RhIrO4 in Cmmm | MACE-MPA-0 (machine-learned potential) (remark: without LO-TO splitting) | top zone-centre optical mode: 631 cm-1
IrAl2 in Fm-3m | WC (remark: without LO-TO splitting) | top zone-centre optical mode: 323 cm-1
B2 RuTi, at 4.5 GPa | LDA (remark: without LO-TO splitting) | top zone-centre optical mode: 243 cm-1
ordered Sc₀.₇₅Al₀.₂₅N in P4̄3m, No. 215, uniaxially strained by -0.75% along [110] | r2SCAN (remark: without LO-TO splitting) | top zone-centre optical mode: 643 cm-1
Mo₃HfN₄ in C2/m, No. 12 | MACE-MPA-0 (machine-learned potential) (remark: without LO-TO splitting) | top zone-centre optical mode: 577 cm-1
Be2C in Fm-3m | r2SCAN (remark: without LO-TO splitting) | top zone-centre optical mode: 706 cm-1
ordered Sc₀.₂₅In₀.₂₅Al₀.₅N in P4̄2m, No. 111 | PBEsol (remark: without LO-TO splitting) | top zone-centre optical mode: 663 cm-1
ordered In₀.₅Al₀.₅P in P3m1, No. 156, (112̄0)-plane biaxial strain: +2%, cell clamped out of plane | PBEsol (remark: without LO-TO splitting) | top zone-centre optical mode: 386 cm-1
Ni₄Pt₂PdCo in Pmmm, No. 47 | SevenNet-l3i5 (machine-learned potential) (remark: without LO-TO splitting) | top zone-centre optical mode: 260 cm-1
PtTaSi in F4̄3m, No. 216 | MACE-MPA-0 (machine-learned potential) (remark: without LO-TO splitting) | top zone-centre optical mode: 236 cm-1
AlMoTi₂ in Fm3̄m, No. 225 | rev-vdW-DF2 (remark: without LO-TO splitting) | top zone-centre optical mode: 333 cm-1
tetragonal rutile SnO₂, (001) in-plane biaxial strain of +1% | LDA (remark: without LO-TO splitting) | top zone-centre optical mode: 738 cm-1; vs experimental value: unstrained SnO2 (rutile, P42/mnm): highest zone-centre phonon 776 cm⁻¹ (B2g Raman)
ordered Hf₀.₅Zr₀.₅GeO₄ in I4̄, No. 82 | MACE-MPA-0 (machine-learned potential) (remark: without LO-TO splitting) | top zone-centre optical mode: 729 cm-1
In2AsSb in P-4m2, on the lattice of In2PSb | PET-MAD-S 1.6 (machine-learned potential) (remark: without LO-TO splitting) | top zone-centre optical mode: 215 cm-1
Al₄Ba in I4/mmm, No. 139, (001) in-plane biaxial strain of +4.5% | LDA (remark: without LO-TO splitting) | top zone-centre optical mode: 317 cm-1
WZ InAs | PBE+D3(BJ) (remark: without LO-TO splitting) | top zone-centre optical mode: 219 cm-1; vs experimental value: InAs (P63mc): highest zone-centre phonon 217.2 cm⁻¹ (nanostructure, 78 K, Raman scattering)
1T-SnSe₂, uniaxially strained by +1% along [112̄0] | PBE+D3 (remark: without LO-TO splitting) | top zone-centre optical mode: 236 cm-1
Mo₂Ta in I4/mmm, No. 139 | PBE (remark: without LO-TO splitting) | top zone-centre optical mode: 271 cm-1
Sn₂Cu₃Ag₃ in Pmm2, No. 25 | PET-OMAD-S (machine-learned potential) (remark: without LO-TO splitting) | top zone-centre optical mode: 192 cm-1
Heusler InAu₂Lu | PBE (remark: without LO-TO splitting) | top zone-centre optical mode: 110 cm-1
TaHfSe₄, two-dimensional (2D) nanosheet, +3% in-plane biaxial strain | PET-OMat-S (machine-learned potential) (remark: without LO-TO splitting) | top zone-centre optical mode: 225 cm-1
BaSi₂ in P6/mmm, No. 191, at 1.5 GPa | PBEsol (remark: without LO-TO splitting) | top zone-centre optical mode: 454 cm-1; vs experimental value: BaSi2 (orthorhombic, Pnma): highest zone-centre phonon 486 cm⁻¹ (film, Raman microscopy)
SnGaCaH in P3m1, No. 156 | PBE (remark: without LO-TO splitting) | top zone-centre optical mode: 1222 cm-1
AlGaNP in P3m1, No. 156 | PBE (remark: without LO-TO splitting) | top zone-centre optical mode: 682 cm-1